{"formula": "BaIn2SnO6", "sg": "R-3", "case": "on the lattice of SrIn2SnO6", "xc": "GGA-PBEsol", "arithmetic mean of the Voigt and Reuss shear moduli [GPa]": 48.94, "aggregate Young's modulus Y (VRH) [GPa]": 129.6, "stiffness matrix element C11 [GPa]": 241.2, "stiffness matrix element C12 [GPa]": 104.8, "stiffness matrix element C13 [GPa]": 74.43}
{"formula": "tetragonal tungsten(VI) oxide", "sg": "P4/ncc", "xc": "vdW-DF3-opt1", "volume per atom [Å3/atom]": 13.4, "measured": "volume 13.74 Å³/atom (diffraction)"}